Computed values

CsZnBiF6 (P312); DFT (PBEsol); lowest ω_opt(Γ) (< 0 if imaginary) -33.41 cm⁻¹; one-third of the trace of the high-frequency dielectric tensor 2.329; directionally averaged long-wavelength refractive index 1.526; birefringence Δn (ne − no) -0.095
Pb₅C₃Ge₂ (I-4m2, tetragonal); HISS; average volume per atom 22.5 Å3/atom
Al₂NP (P3m1, trigonal), +1.6% biaxial (11-20) strain at constant perpendicular cell length; GAM; strain energy Es 6.333 meV/atom; ⟨σ∥⟩ (tension positive) 4.124 GPa
ordered Cd₀.₈Mg₀.₂Te (R-3m, rhombohedral); DFT (PBEsol); ΔEf -0.36 eV per atom
CdIn₂GeAs₄ (I-42m, tetragonal); HSE06 hybrid DFT; average volume per atom 26.8 Å3/atom
t-LaVO₄, 1.5 GPa; DD-r2SCANH+SOC; computed VBM–CBM gap 5.66 eV; vs lab value: LaVO4 (P21/c): optical gap = 3.4 eV (roughly, from a Tauc plot that assumes an indirect gap, at room temperature, by diffuse reflectance, on a polycrystal)
CsLiSe (P4/nmm, tetragonal); DFT (PBEsol); C13 14.12 GPa; C33 28.65 GPa; C44 10.77 GPa; VRH Poisson's ratio 0.241; aggregate compressional wave velocity VP 2.973 km/s; S-wave velocity of the polycrystalline material 1.736 km/s
Cu₂SiSe₃ (Cc, monoclinic); HSE06 hybrid DFT; ΔEf -0.43 eV per atom
ordered ZnSn₀.₅Ge₀.₅P₂ (I-4, tetragonal); r2SCAN meta-GGA; lowest ω_opt(Γ) (< 0 if imaginary) 93.17 cm⁻¹; mean κ_lat (T = 300 K) 31.91 W m⁻¹ K⁻¹; κL perpendicular to c at 300 K 31.92 W m⁻¹ K⁻¹; κph ∥ c at 300 K 31.89 W m⁻¹ K⁻¹; average κL at 300 K (isotopically pure) 35.08 W m⁻¹ K⁻¹
MgY₄Se₇ (Cm, monoclinic); MACE-MPA-0 (machine-learned potential); lowest ω_opt(Γ) (< 0 if imaginary) 42.29 cm⁻¹
Cu2HgSnS4 (I-42m), +1.5% biaxial strain in the (001) plane; HSE06 hybrid DFT; computed minimum direct band gap 0.722 eV; strain energy Es 2.380 meV/atom; ⟨σ∥⟩ (tension positive) 1.178 GPa; vs lab value: unstrained Cu2HgSnS4 (I-42m): band gap = 0.83 eV (powder, UV/Vis/NIR diffuse reflectance)
Zr2WS2Se4 (P3m1); GFN1-xTB (tight binding) (remark: doubtful: it relaxed to a cell whose proportions differ from the given one's by over 8%; without LO-TO splitting); highest Γ-point phonon frequency 287 cm⁻¹